Computed values

When HfPtS$_4$ in P2/m (-3.6% equibiaxial strain in (100)) is calculated with rev-vdW-DF2 (remark: doubtful), the effective mass of electrons is 0.63 mₑ.
We ran DFT-PBEsol on SnGeSeTe in P4mm and found that its formation enthalpy is -0.2 eV per atom.
We ran DFT-PBEsol on fluorite-type NiSi$_2$ (under biaxial strain of +3% in the (111) plane, other dimensions fixed) and found that its N(E$_F$) is 0.317 states/eV per atom, its average band velocity magnitude at E$_F$ is 6.763 10⁵ m/s, its strain energy E$_s$ is 24.36 meV atom⁻¹ and its mean biaxial stress (tension positive) is 9.456 GPa.
We ran PET-OMat-S (machine-learned potential) on Ta2CoCu in P4/mmm and found that its C$_{44}$ is 90.87 GPa, its isotropic Poisson ratio (VRH) is 0.401, its speed of sound (longitudinal, polycrystalline) is 4.201 km/s, its polycrystalline shear wave velocity is 1.709 km/s and its elastic Debye temperature θ$_D$ is 235.5 K.
When a sheet of TlGaSSe is calculated with DFT-HSE06, the calculated minimum direct energy gap is 2.348 eV.
We ran DFT-PBEsol on BiNbO$_4$ in Cmmm and found that its average volume per atom is 14 A^3/atom. Experiment gives BiNbO4 (P-1) a volume of 13.55 Å³/atom (diffraction).
We ran DFT-PBEsol on CdTiO$_3$ in Pnma and found that its total energy with respect to the Imma structure is -10.57 meV atom⁻¹.
When AlPAs$_2$ in P$\bar{3}$m1 (with the lattice vectors of AlBAs$_2$) is calculated with DFT (LDA), the DOS within ~0.2 eV of E$_F$ is 0.417 states/eV per atom.